crystal	space group	system	experiment	theory	result
211 MAX phase Nb2AlC	-	-	a = 3.1, c = 13.8 Å (MAX phase)	r2SCAN	lattice parameter along the a axis 3.103 Å; c-axis lattice parameter 13.94 Å
Sn5Si3	P-43m	-	-	PBEsol	lattice parameter along the a axis 6.128 Å
monoclinic As2Se3	-	-	a = 4.284 Å (X-ray diffraction, on the paper's own axes), density 4.85 g/cm³ (monoclinic, single crystal, 293 K)	r²SCAN+D3(BJ)	lattice parameter along the a axis 4.338 Å; length of lattice vector b 9.997 Å; c-axis lattice parameter 12.79 Å; mass per unit volume 4.908 g cm⁻³; average nearest-neighbor distance 2.406 Å; angle β between the conventional lattice vectors a and c 109.3 degrees
In1 Li1 O2	R-3m, no. 166	nitrogen substitutional on oxygen, 1 in 14	-	PBEsol	lattice parameter along the a axis 3.195 Å; c-axis lattice parameter 14.85 Å; doped-site bond distance d_avg, averaged over the 6 nearest neighbours 2.278 Å; ΔV_atom/V_atom 0.585 %
CuPt-ordered GaAs0.5Sb0.5	-	tin substitutional on antimony, 14.3% Sn	-	PBE	lattice parameter along the a axis 4.223 Å; c-axis lattice parameter 20.95 Å; doped-site bond distance d_avg, averaged over the 4 nearest neighbours 2.619 Å; ΔV_atom/V_atom -0.004 %
La1 O3 Y1	P21/m, no. 11	-	-	PBEsol	lattice parameter along the a axis 5.858 Å; length of lattice vector b 3.757 Å; c-axis lattice parameter 6.618 Å; mass per unit volume 6.290 g cm⁻³; average nearest-neighbor distance 2.273 Å; angle β between the conventional lattice vectors a and c 90.67 degrees
Si3 Ti3 V2	P63/mcm, no. 193	chromium substitutional on vanadium, 1 in 8	-	PBEsol	lattice parameter along the a axis 7.260 Å; c-axis lattice parameter 4.877 Å; doped-site bond distance d_avg, averaged over the 8 nearest neighbours 2.484 Å; ΔV_atom/V_atom -0.624 %
zinc-blende Si0.5Ge0.5	-	carbon substitutional on germanium, 6.25% C	-	PBEsol	lattice parameter along the a axis 5.476 Å; doped-site bond distance d_avg, averaged over the 4 nearest neighbours 1.993 Å; ΔV_atom/V_atom -4.295 %
O8 Pb1 Sn3	Cmmm, no. 65	-	-	PBE	lattice parameter along the a axis 6.899 Å; length of lattice vector b 6.924 Å; c-axis lattice parameter 6.580 Å; mass per unit volume 7.305 g cm⁻³; average nearest-neighbor distance 2.099 Å; minimum atomic pair distance r_min 2.081 Å
ordered AlP0.5As0.5	P-4m2, no. 115	-	-	PBEsol	lattice parameter along the a axis 3.941 Å; c-axis lattice parameter 5.575 Å; mass per unit volume 3.065 g cm⁻³; average nearest-neighbor distance 2.400 Å; mean bond length at the Al site for 4-fold coordination 2.414 Å
ordered In0.25Ga0.75As	P-43m, no. 215	-	-	r2SCAN	lattice parameter along the a axis 5.779 Å; mass per unit volume 5.366 g cm⁻³; average nearest-neighbor distance 2.488 Å; mean bond length at the Ga site for 4-fold coordination 2.472 Å
In4PAs2Sb	R3m	-	-	r2SCAN	lattice parameter along the a axis 4.363 Å; c-axis lattice parameter 42.84 Å